Calculated properties

Q: What does HSE give for YOs (P6_3/mmc)?
A: The computed VBM–CBM gap is 0.00 eV.

Task: estimate the PBEsol+D3(BJ) result for LiHgBr3 (C2/m) (-0.5% biaxial strain in the (001) plane).
Answer: computed VBM–CBM gap 1.81 eV

Task: estimate the QSGW result for ZnSiO3 (R3c).
Answer: computed VBM–CBM gap 7.41 eV

Q: What does optB86b-vdW give for HfTi2B6 (P6/mmm)?
A: The computed VBM–CBM gap is 0.00 eV.

Task: estimate the HSE result for BaAcGaO4 (I4mm).
Answer: computed VBM–CBM gap 4.46 eV

Task: estimate the DD-RSH-CAM result for Sc2O2S (scandium oxysulfide) (P-3m1).
Answer: computed VBM–CBM gap 3.93 eV

In experiments on MgTe (F-43m), the band gap is 3.5 eV (quoted in the Experimental column of Table 1).
Q: What does HSE give for MgTe (F-43m)?
A: The computed VBM–CBM gap is 3.27 eV.

Task: estimate the HSE result for ZrTi3Cu4 (P4mm) (on the lattice of ZrTi3Au4).
Answer: computed VBM–CBM gap 0.00 eV